Simulation summary

Formula & Symmetry & System & Theory & Remark & ΔEf [eV/atom] & measured \\
\hline
CdCu4Zr & F-43m, #216 & - & r2SCAN & - & -0.16 & - \\
GeLaPtSi & Cmcm, #63 & - & HSE06 & - & -1.16 & - \\
Pd2Tl3Y & P6/mmm, #191 & - & r2SCAN & - & -0.18 & - \\
CeOBiS2 & P4/nmm & - & rev-vdW-DF2 & - & -1.87 & - \\
Co4Fe8GaGe3 & P-43m, #215 & - & HSE06 & - & -0.13 & - \\
NdTe3 & Cmcm, #63 & - & r2SCAN+D3(BJ) & - & -1.20 & - \\
C5HfTi3W & R3m, #160 & - & r2SCAN & - & -0.85 & - \\
GeSb2S4 & I-4m2 & - & PET-OMAD-S (machine-learned potential) & - & -0.20 & - \\
AlCdSSb & R3m, #160 & - & r2SCAN & - & -0.58 & - \\
ordered SnS0.75Se0.25 & Amm2, #38 & - & rev-vdW-DF2 & - & -0.55 & - \\
SnGePb4 & P3m1 & - & PBEsol & - & 0.30 & - \\
FeNiP & P-62m & - & MACE-MPA-0 (machine-learned potential) & - & -0.48 & - \\
As2BaLaPd2 & P-3m1, #164 & - & r2SCAN & - & -1.27 & - \\
Mo2N2SiTi & P4mm, #99 & - & HSE06 & doubtful: it includes the strain energy of another functional's geometry & -0.19 & - \\
Nb5Ir4Pd & P4/mmm & - & revTPSS & doubtful: it includes the strain energy of another functional's geometry & -0.50 & - \\
S4Sn3Zn & R-3m, #166 & - & r2SCAN+SOC & doubtful: it includes the strain energy of another functional's geometry & -0.42 & - \\
BrEuO & R-3m, #166 & - & PBEsol & - & -2.59 & - \\
InScSn & Cmcm, #63 & - & PET-MAD-S 1.6 (machine-learned potential) & - & -0.48 & - \\
Hf3TiBi2As2 & P-3m1 & P-3m1 order with 50% unlike pairs & r2SCAN & - & -0.72 & - \\
FeNiO6Ti2 & R3, #146 & - & SCAN+rVV10 & - & -2.65 & - \\
Co3Cu5Pt4 & P3m1, #156 & - & r2SCAN+rVV10 & doubtful: it includes the strain energy of another functional's geometry & 0.03 & - \\
B4CrTi3 & R-3m, #166 & - & RPA@r2SCAN & - & -0.29 & - \\
LiCdInSe3 & Cm & - & PBEsol & - & -0.74 & - \\
CoGaGe & P4/nmm, #129 & - & r2SCAN & - & -0.16 & - \\
GaSc3 & Immm, #71 & - & rMS-RPBEl & - & -0.35 & - \\
Pb4CdTe5 & C2/m & - & MACE-MPA-0 (machine-learned potential) & - & -0.40 & - \\
1T-Se2Sn & P-3m1, #164 & - & rev-vdW-DF2 & - & -0.35 & formation enthalpy -120 kJ/mol (298 K, thermochemical tables) \\
Ge2H6O2Te & Cmcm, #63 & - & rVV10 & - & 0.00 & - \\
Pd8Pt & I4/mmm, #139 & - & PET-OMAD-S (machine-learned potential) & - & -0.01 & - \\
GeMgO3 & P21/m, #11 & - & RPA@r2SCAN & - & -2.39 & GeMgO3 (phase not stated): formation enthalpy -1208.3 kJ/mol (298 K) \\
Al2IrNi3Pt6 & P3m1, #156 & - & BEEF-vdW & - & -0.24 & - \\
Al2CoNi & P4/mmm, #123 & - & RPA@PBEsol & doubtful: it includes the strain energy of another functional's geometry & -0.53 & - \\